Simulation summary

[N12] LiNbOsPb in F-43m, #216, constrained to the LiNbOsSn lattice: lowest zone-center optical phonon frequency (negative if imaginary) = 168.8 cm-1, average high-frequency dielectric constant = 26.80, long-wavelength index of refraction (isotropic average) = 5.177, ne − no = 0.000
[DFT (LDA)] CrC in Cmcm (remark: doubtful: it includes the strain energy of another functional's geometry): ΔHf = 0.20 eV per atom
[optB88-vdW] Al7Ba2Sn in P-4m2, #115: cell volume per atom = 24.7 A^3/atom
[DFT-HSE06] Te in P3121, +4.5% shear strain between [0001] and [1-100]: theoretical direct band gap = 0.945 eV, strain energy = 5.597 meV atom⁻¹, shear stress component = 1.115 GPa; vs measured: unstrained Te (P3121): band gap 0.33 eV (298 K)
[SG4] CoSiTa4 in I422, #97, [110] axis strained uniaxially by -1.6%: cell volume per atom = 15.4 A^3/atom
[DFT (LDA)] MgLuNS in P4/mmm (remark: without LO-TO splitting): top zone-centre optical mode = 426 cm-1
[r2SCAN+rVV10] Mo3SSe7W in Pm, #6: ΔHf = -0.76 eV per atom
[HISS+SOC] NiAs-type MgTe in P63/mmc, +3% biaxial strain in the (11-20) plane, other dimensions held: theoretical direct band gap = 2.608 eV; vs measured: unstrained MgTe (F-43m): band gap 3.6 eV